First-principles data

Formula, Symmetry, System, Method, Remark, Result, observed
monoclinic Fr2I5Li3, "C2/m, No. 12", -, SOGGA, -, average electron effective mass 0.29 m₀, -
rhombohedral BaCl6MgTl2, "R-3, No. 148", -, MACE-MPA-0 (machine-learned potential), -, elastic constant C44 8.87 GPa; ν_VRH 0.319; aggregate compressional wave velocity VP 2.700 km s⁻¹; vt (polycrystal) 1.391 km s⁻¹; θD from the mean sound velocity 145.7 K, -
tetragonal AgHfLiZr, "P4mm, No. 99", -, HSE, -, DOS near EF (about ±0.2 eV) 0.392 states/eV per atom, -
tetragonal CuNTi2Zr, "P4/mmm, No. 123", -, HSE, -, DOS near EF (about ±0.2 eV) 0.414 states/eV per atom; arithmetic mean of the Voigt and Reuss shear moduli 106.1 GPa; Hill-averaged Young's modulus 264.8 GPa; elastic constant C11 350.4 GPa; elastic constant C12 102.0 GPa; elastic constant C13 72.79 GPa, -
trigonal Mo2S5Se3Ti2, "P3m1, No. 156", +3.38% shear strain between [11-20] and [1-100], LDA, -, DOS near EF (about ±0.4 eV) 0.300 states/eV per atom; strain energy Es 3.728 meV per atom; shearing stress (τ) 1.863 GPa, -
cubic K2NaAlF6 (dipotassium sodium aluminum hexafluoride), "Fm-3m, No. 225", -, r²SCAN, -, a-axis length 8.068 Å; mass per unit volume 3.063 g/cm3; mean nearest-neighbor separation 2.063 Å, "a = 8.116 Å (diffraction), density 2.99 g/cm³ (elpasolite, given as specific gravity)"
tetragonal AuIr4PdZn6, "I4/mmm, No. 139", "+2% uniaxial strain along [001], other dimensions held", GGA-PBEsol, -, lowest ω_opt(Γ) (< 0 if imaginary) 59.40 cm⁻¹, -
tetragonal As2CaSn, "I-42d, No. 122", -, r²SCAN, doubtful, static relative permittivity 15.1, -
trigonal BeCd2Te3, "P3m1, No. 156", on the lattice of BeZn2Te3, HSE, -, computed band gap Eg 2.25 eV, -
rhombohedral Sr2NF (strontium nitride fluoride), "R-3m, No. 166", -, PET-OMAD-S (machine-learned potential), -, arithmetic mean of the Voigt and Reuss shear moduli 41.33 GPa; Hill-averaged Young's modulus 98.84 GPa; elastic constant C11 123.4 GPa; elastic constant C12 27.14 GPa; elastic constant C13 22.56 GPa; elastic constant C33 99.16 GPa, -
RbYIn2F6, R3, at 6 GPa, GGA-PBEsol, -, volume 17.0 Å³/atom, -
ZrRu2Sn, Fm-3m, +0.5% biaxial strain in the (001) plane, MS-PBEl, doubtful: the gap is so narrow that the bands may be crossed or inverted, computed Eg (direct) 0.149 eV, -